DFT results

compound	space group	case	method	remark	result	experiment
zinc-blende InP	-	-	optB88-vdW	-	orientation-averaged shear modulus G 30.1 GPa; E_iso 77.4 GPa; polycrystalline Poisson's ratio ν 0.286; stiffness matrix element C11 86.3 GPa; stiffness matrix element C12 47.1 GPa; stiffness matrix element C13 47.1 GPa	shear modulus = 34 GPa, Young's modulus = 86 GPa, Poisson's ratio = 0.369 (zincblende, single crystal, 300 K, stress and transverse strain within {111} plane, from measured elastic constants, ultrasonic wave velocities), C11 = 100 GPa, C12 = 56.1 GPa
zinc-blende BeSe	F-43m	on the r2SCAN structure	G0W0@r²SCAN	-	calculated electronic band gap 4.24 eV	band gap = 4.3 eV (adamantine, 300 K)
B1 LuN	-	geometry optimized with r2SCAN	an optimally tuned hybrid with spin-orbit coupling	-	calculated electronic band gap 0.63 eV	band gap = 1.6 eV (rock-salt)
K2Te	Fm-3m, cubic	-	LDA	-	a-axis lattice constant 7.926 angstrom	a = 8.15 Å (fluorite, X-ray diffraction)
spinel HgCr2Se4	-	-	vdW-DF-cx	-	net spin moment 0.86 Bohr magnetons per atom	net moment = 0.857 μB/atom (give or take 0.1, at 2 K, by magnetometry, on a single crystal)
Ca3Fe2Si3O12 garnet	-	-	HSEsol	-	volume per atom 10.7 Å^3/atom	volume = 10.94 Å³/atom (100 K, diffraction)
ferruccite (NaBF4)	Cmcm, orthorhombic	-	HSE06+D3	-	E_form -3.12 eV/atom	formation enthalpy = -1844.7 kJ/mol, or -3.1865 eV/atom (298 K)
trippkeite CuAs2O4	-	-	PBE+D3, Reuss's bound, as under hydrostatic pressure	-	B0 27 GPa	-
dysprosium gallium garnet (Dy3Ga5O12)	-	-	r²SCAN+rVV10	-	εs 12.3	static permittivity = 12.36 (two-terminal capacitance at 1 MHz)
3C-SiC	F-43m, cubic	-	rVV10	-	stiffness matrix element C33 382 GPa; stiffness matrix element C44 240 GPa; stiffness matrix element C66 240 GPa	C44 = 252 GPa (β (zincblende))
NiTa2O6	P42/mnm, tetragonal	-	r²SCAN	-	cohesive energy 6.84 eV/atom	-
CeRh3	Pm-3m, cubic	-	GGA-PBEsol	-	net spin moment 0.00 Bohr magnetons per atom	-
BaZnOS	Cmcm, orthorhombic	-	revPBE	-	E_form -1.70 eV/atom	-
K2Hg(CN)4	Fd-3m, cubic	-	vdW-DF3-opt2	-	a-axis lattice constant 12.741 angstrom	a = 12.76 Å (spinel)
β-Ga2O3	C2/m, monoclinic	-	LDA	-	stiffness matrix element C33 352 GPa; stiffness matrix element C44 57.4 GPa; stiffness matrix element C66 96.2 GPa	-
C15 ScNi2	-	-	revPBE+D3	-	net spin moment 0.00 Bohr magnetons per atom	-
TbVO4	I41/amd	-	vdW-DF-cx	-	B0 138 GPa	bulk modulus = 122 GPa (zircon, powder, 300 K, high-pressure synchrotron XRD)
tiemannite (HgSe)	-	-	r²SCAN+D4	-	B0 52 GPa	bulk modulus = 53.8 GPa
Na2In2SiS6	Cc, monoclinic	geometry optimized with r2SCAN	G0W0@HSE06	-	calculated Eg (direct) 4.40 eV	band gap = 3.27 eV (monoclinic)
BaLa2In2Se7	Pbam, orthorhombic	lattice parameters and atomic positions from r2SCAN+rVV10	CAM-B3LYP	-	calculated Eg (direct) 3.98 eV	-
Th3P4-type La3Se4	-	-	r²SCANh	-	E_form -2.36 eV/atom	formation enthalpy = -1340 kJ/mol (298 K)
wolframite-type MgWO4	P2/c	-	vdW-DF2	without LO-TO splitting	top zone-centre optical mode 858 cm-1	highest zone-centre phonon = 916.8 cm⁻¹ (wolframite, highest Raman-active mode (Ag); infrared modes not listed, Raman spectroscopy)
L12 ScAl3	Pm-3m, cubic	-	optB86b-vdW	-	orientation-averaged shear modulus G 71.2 GPa; E_iso 168 GPa; polycrystalline Poisson's ratio ν 0.183; stiffness matrix element C11 184 GPa; stiffness matrix element C12 40.8 GPa; stiffness matrix element C13 40.8 GPa	shear modulus = 68 GPa, Young's modulus = 166 GPa (L1_2, 298 K), Poisson's ratio = 0.22 (L1_2, 298 K)
Ag5IO6	R-3c, rhombohedral	-	HSE06	-	a-axis lattice constant 5.967 angstrom; length of lattice vector c 32.441 angstrom	a = 5.937, c = 32.147 Å (diffraction)
WAl4	Cm	-	B3LYP	-	net spin moment 0.03 Bohr magnetons per atom	-
zinc-blende ZnTe	-	-	revPBE+D3	-	E_form -0.32 eV/atom	formation enthalpy = -119 kJ/mol (at 298 K)
CdP4	P21/c, monoclinic	-	vdW-DF3-opt2	-	calculated electronic band gap 0.29 eV	optical gap = 1.0 eV (monoclinic, polycrystal, 300 K, optical absorption edge)
half-Heusler LuPtBi	-	-	SCAN	-	a-axis lattice constant 6.567 angstrom	a = 6.578 Å (single crystal, X-ray diffraction)
Co2FeGa	Fm-3m	-	HSE06+D3	-	E_form -0.30 eV/atom	formation enthalpy = -103 kJ/mol (give or take 0.027, at 298 K, by direct synthesis calorimetry)
TlInP2Se6	P-1, triclinic	-	SCAN	-	volume per atom 27.8 Å^3/atom	volume = 26.06 Å³/atom (175 K, diffraction)
LiMgVO4	Cmcm	-	HSE06	-	calculated Eg (direct) 5.39 eV	band gap = 3.43 eV (powder, UV-Vis diffuse reflectance)
cubic VO	-	-	r²SCAN0	in its own antiferromagnetic order	net spin moment 0.00 Bohr magnetons per atom	-